compound	space group	system	functional	result	experiment
hexagonal Sb2Te	P-3m1	-	PBE+D3(BJ)	lattice parameter along the a axis 4.307 angstrom; c-axis lattice parameter 17.21 angstrom; mass per unit volume 6.688 g cm⁻³; average nearest-neighbor distance ⟨dNN⟩ 2.992 angstrom; shortest Te nearest-neighbour distance 3.014 angstrom; longest center-to-vertex distance in the Te coordination polyhedron 3.397 angstrom	a = 4.274, c = 17.652 Å (trigonal)
PtSi	P213	-	AM05	mean atomic volume 14.6 Å3/atom	PtSi (Pnma): volume 14.95 Å³/atom (diffraction)
TaReB4	P-6m2	-	r²SCAN+rVV10	near-Fermi-level density of states (DOS, window half-width ≈ 0.4 eV) 0.262 states/eV per atom	-
K2SnCl6 (potassium hexachlorostannate(IV))	Fm-3m	at 1 gigapascals	GGA-PBE	mean atomic volume 28.0 Å3/atom	K2SnCl6 (Fm-3m) at ambient pressure: volume 27.45 Å³/atom (diffraction)